Calculated properties

Within r2SCAN+D3(BJ), 1T-titanium disulfide (remark: doubtful: the gap is so narrow that the bands may be crossed or inverted) is found to have a calculated band gap of 0.1 eV. In experiments on it, the band gap is 0.17 eV (1T). Within r2SCAN+rVV10, ZrVS3Se in Pm (uniaxially strained by -0.75% along [010]) is found to have a density of states within about 0.2 eV of the Fermi level of 0.332 states/eV per atom, a spin polarisation near the Fermi level of 79.36 % and a largest spin moment on one atom of 1.318 μB. Within DFT-r2SCAN, Mg4Bi2O in I4/mmm is found to have a volume of 20 Å³ per atom. Within DFT-PBEsol, CsInMo2O8 in P-3m1 is found to have a volume of 20 Å³ per atom. Within DFT-PBEsol, Cu5Zn4Tl in P4/mmm is found to have a calculated band gap of 0.0 eV. Sc2CoAs in Amm2 (+1.2% biaxial strain in the (010) plane) was studied in DFT-r2SCAN, where its longest distance from As to its first shell of neighbours equals 2.869 Å and its strain normal to the (010) plane equals -1.291 %. Within BEEF-vdW, Sn4Si9C in Cm (uniaxially strained by +1.6% along [001]) is found to have an energy relative to the unstrained cell of 2.387 meV/atom and a uniaxial stress, positive in tension of 2.175 GPa. Within DFT-r2SCAN, MgAu2SiS2Se2 in C2 is found to have an elastic Debye temperature of 164.1 K. C8H8N18O8 in P-1 (+2% biaxial strain in the (001) plane) was studied in r2SCAN+D4, where its volume equals 10 Å³ per atom. As measured, unstrained C8H8N18O8 (P-1) has a volume of 10.31 Å³/atom (85 K, diffraction). ordered ZnS0.25Se0.75 in Amm2 (uniaxially strained by -1.5% along [010]) was studied in Stillinger-Weber (force field), where its volume equals 22 Å³ per atom. Ca2MgZnN in P4/mmm was studied in DFT-PBEsol, where its elastic constant C33 equals 114.9 GPa, its elastic constant C44 equals 41.99 GPa, its Poisson's ratio (Hill average) equals 0.223, its longitudinal speed of sound in a polycrystal equals 5.951 km/s, its transverse speed of sound in a polycrystal equals 3.551 km/s and its elastic Debye temperature equals 431.4 K. rock-salt lead telluride in Fm-3m was studied in DFT-PBEsol, where its shear modulus (Hill average) equals 27.27 GPa, its Young's modulus (Hill average) equals 68.04 GPa, its energy relative to the NiAs type structure equals -41.05 meV/atom, its Poisson's ratio (Hill average) equals 0.247, its longitudinal speed of sound in a polycrystal equals 3.127 km/s and its transverse speed of sound in a polycrystal equals 1.811 km/s. As measured, PbTe (Fm-3m) has a shear modulus of 22 GPa (cubic, 293 K, polycrystal average from single-crystal data), a Young's modulus of 56.9 GPa, a Poisson's ratio of 0.26, a longitudinal speed of sound of 2910 m/s (300 K, ultrasonic pulse-echo) and a transverse speed of sound of 1610 m/s (300 K, ultrasonic pulse-echo).